{"compound": "Pt8VTa", "space_group": "Cmmm", "system": "same cell size and shape as ZrTaPt8", "method": "DFT-HSE06", "theoretical energy gap [eV]": 0.00}
{"compound": "Cs2KSnOF5", "space_group": "I4mm", "method": "DFT-HSE06", "theoretical energy gap [eV]": 4.71}
{"compound": "Co2Cd2RbKCl12", "space_group": "C2", "method": "DFT-HSE06", "theoretical energy gap [eV]": 3.50}
{"compound": "V2PtS6", "space_group": "C2/m", "system": "at 6 gigapascals", "method": "HSE12s", "theoretical energy gap [eV]": 0.00}
{"compound": "Ca2TiO3F2", "space_group": "P4/nmm", "system": "on the lattice of Sr2TiO3F2", "method": "PBEsol0", "theoretical energy gap [eV]": 4.49}
{"compound": "Y6LuGaO", "space_group": "F-43m", "method": "DFT-r2SCAN", "theoretical energy gap [eV]": 0.00}
{"compound": "In3AgNiRh", "space_group": "Amm2", "method": "WC", "theoretical energy gap [eV]": 0.00}
{"compound": "LaH2I", "space_group": "R-3m", "method": "rev-vdW-DF2", "theoretical energy gap [eV]": 2.21}
{"compound": "Sc2MgS4 thiospinel", "system": "under uniaxial strain of +1.5% in the [001] direction", "method": "DFT-PBEsol", "theoretical energy gap [eV]": 1.44, "experiment": "unstrained Sc2MgS4 (Fd-3m): band gap = 3.0 eV (powder, 300 K, optical)"}
{"compound": "Sn4PdNiOs2Ta4", "space_group": "I-4", "system": "+3% biaxial strain in (001), no Poisson relaxation", "method": "r2SCAN+rVV10", "theoretical energy gap [eV]": 0.59}
{"compound": "AlY4LaO9", "space_group": "Cm", "method": "TASK", "theoretical energy gap [eV]": 5.25}
{"compound": "Fe2Hf", "space_group": "Fd-3m", "method": "HISS", "theoretical energy gap [eV]": 0.00}